Computed values

## InS [P63/mmc], started as wurtzite
PET-OMAD-S (machine-learned potential) results
remark: doubtful: it includes the strain energy of another functional's geometry
E − E(P63/mmc): 190.0 meV/atom

## hexagonal beryllium [P6₃/mmc, hexagonal], +0.8% biaxial strain in the (0001) plane
optB86b-vdW results
V/N: 8.1 Å^3/atom
measured: unstrained Be (P63/mmc): volume = 8.11 Å³/atom (diffraction)

## tetragonal LaLiOS [P4/nmm, tetragonal], on the lattice of NdLiOS
PBEsol results
calculated band gap: 3.06 eV

## rhombohedral MnCoSn₂O₆ [R3, rhombohedral], -3% biaxial strain in the (0001) plane
CHGNet 0.3.0 (machine-learned potential) results
remark: not the ground state
elastic strain energy: 11.88 meV/atom
average of the two in-plane principal stresses (tension taken as positive): -5.319 GPa

## cubic YRh₃C [Pm3̄m, cubic], +3% uniaxial strain along [111]
PBE0 results
calculated band gap: 0.00 eV

## ZnCdC2O6 [R-3]
LDA results
V/N: 10.0 Å^3/atom

## Pb2HfSnO6 [P4/mmm]
revTPSS results
average electron effective mass: 0.27 m_0

## tetragonal Sn₂Ge₂Se₃Te [P4/mmm, tetragonal]
LDA results
V/N: 24.6 Å^3/atom

## chalcopyrite magnesium silicon nitride [I4̄2d, tetragonal], -1.2% biaxial strain in the (001) plane
HSE06@PBE results
calculated band gap: 4.75 eV
measured: unstrained MgSiN2 (wurtzite-type superstructure, orthorhombic, Pna21): band gap = 5.6 eV (powder, X-ray absorption and emission spectroscopy)

## monoclinic HfPtS₂Se₂ [P2/m, monoclinic]
MACE-MPA-0+D3(BJ) (machine-learned potential) results
V/N: 21.5 Å^3/atom

## Si5C [I-4m2], +1% uniaxial strain along [001]
Tersoff (force field) results
remark: doubtful: it relaxed to a cell whose proportions differ from the given one's by over 8%
V/N: 16.1 Å^3/atom

## trigonal potassium hexafluorostannate(IV) [P3̄m1, trigonal]
CHGNet 0.3.0 (machine-learned potential) results
c44: 2.35 GPa
polycrystalline Poisson's ratio ν (Hill average): 0.368
isotropic aggregate V_P: 2.837 km/s
transverse acoustic velocity v_T in polycrystalline form: 1.298 km/s
Θ_D (elastic): 170.0 K

## rhombohedral HfSiC₂ [R3m, rhombohedral]
PET-OMat-S (machine-learned potential) results
G_VRH: 54.11 GPa
VRH Young's modulus: 145.8 GPa
c11: 272.7 GPa
c12: 87.65 GPa
c13: 94.73 GPa
c33: 343.0 GPa

## rock salt indium(III) nitride [Fm3̄m, cubic], +1.5% biaxial strain in the (001) plane, other dimensions held
RPBE results
remark: without LO-TO splitting
highest-frequency Γ mode without LO–TO splitting: 249 cm⁻¹
measured: InN (F-43m): highest zone-centre phonon = 457 cm⁻¹ (film, Raman scattering)

## trigonal YScInN₃ [P3m1, trigonal], -3% uniaxial strain along [0001]
PBEsol results
frequency of the lowest Γ-point optical mode (negative values denote imaginary frequencies): 115.0 cm⁻¹
direction-averaged optical dielectric constant: 9.367
directionally averaged long-wavelength refractive index: 3.061
birefringence (n_e − n_o): -0.119

## La2FeSnS6 [Fm-3m]
PBEsol results
formation energy per atom: -1.04 eV per atom

## monoclinic Ge₂SeSO₆ [Pm, monoclinic]
SCAN results
hole conductivity effective mass (directional harmonic mean): 1.707 m_0

## orthorhombic HfTiSi₂ [Pmc2₁, orthorhombic], -3% uniaxial strain along [010]
WC results
calculated band gap: 0.00 eV

## bismuth iodide, freestanding sheet
HSE06 results
electron affinity: 3.91 eV

## cubic RuGa [Pm3̄m, cubic], on the lattice of CoGa
r2SCAN results
D(E) averaged from about 0.2 eV below to about 0.2 eV above E_F: 0.686 states/eV per atom
mean Fermi velocity ⟨v_F⟩: 5.859 10⁵ m/s

## tetragonal Hf₃Nb₂O₁₀ [I4/mmm, tetragonal]
LDA results
remark: doubtful: it includes the strain energy of another functional's geometry
formation energy per atom: -3.46 eV per atom

## tetragonal silicon(IV) sulfide, +1.5% biaxial strain in the (001) plane
PBE+D3(BJ) results
elastic strain energy: 0.692 meV/atom
average of the two in-plane principal stresses (tension taken as positive): 0.353 GPa

## trigonal InGa₂Al₃N₆ [P3m1, trigonal], -3% uniaxial strain along [0001]
HSE06@PBE results
calculated smallest valence-to-conduction band gap at the same k-point: 2.567 eV

## NiAs-type manganese(II) selenide [P6₃/mmc, hexagonal], -2% biaxial strain in the (0001) plane
PBEsol results
magnetization M: 0.00 Bohr magnetons per atom